First-principles data

Ca3Zn5Ge [Ima2, no. 46] | DFT-r2SCAN | atomic volume 20.5 Å^3/atom
LiGaH4 (lithium gallium hydride) [I-4, no. 82] | DFT-r2SCAN | atomic volume 14.1 Å^3/atom
LuRhGe2 [Pnma, no. 62] | DFT-r2SCAN | atomic volume 17.4 Å^3/atom
LiBOF2 [C2221] | rev-vdW-DF2 | atomic volume 9.0 Å^3/atom
TmNi2Sn [P63/mmc] | DFT-r2SCAN | atomic volume 16.6 Å^3/atom
KHgScTe3 [R3m, no. 160] | r2SCAN+rVV10 | atomic volume 33.0 Å^3/atom
MgAu2Ga2Sn [P42/nnm, no. 134] | DFT-r2SCAN | atomic volume 20.7 Å^3/atom
Cu2MnO4 [Imma, no. 74] | DFT-r2SCAN | atomic volume 10.0 Å^3/atom
LiAgCrF6 [P312] | DFT-HSE06 | atomic volume 13.4 Å^3/atom
GdTcO4I2 [I-4m2, no. 119] | r2SCAN+rVV10 | atomic volume 24.4 Å^3/atom
YbCuGe [P63/mmc, no. 194] | DFT-r2SCAN | atomic volume 19.1 Å^3/atom [experiment: YbCuGe (P63mc): volume 18.04 Å³/atom (diffraction)]
TaReB3 [Cmcm, no. 63] | DFT-PBE | atomic volume 9.7 Å^3/atom